formula	space group	case	functional	remark	work function φ [eV]	measured
Li2AgP(0001)	P6_3/mmc, hexagonal	19.0 Å thick film	PBEsol	-	2.01	-
CuNi2I6	C2/m, monoclinic	two-dimensional crystal, 2 monolayers	PBE+D3(BJ)	not the ground state	5.25	-
Pd	Fm-3m	(001) surface, 7.7 Å film	PBEsol	-	5.22	Pd (fcc, Fm-3m): work function 5.19 eV (He I UPS)
GdPd2P2	I4/mmm	(100) surface, 6.2 Å film	PBE	-	4.04	-
Ru2NiSi6(100)	Immm, orthorhombic	5.8 Å thick film	r2SCAN	-	4.85	-
BaPtGe	P213	(001) surface, 10.3 Å film	PBE	-	2.94	-
PtTe2 (platinum ditelluride)	-	Te-site P (P_{Te}) in a sheet, with 7.14% phosphorus	PBE	-	4.57	-
PtPdSi2(100)	Pmn2_1, orthorhombic	7.1 Å thick film	PBEsol	-	4.89	-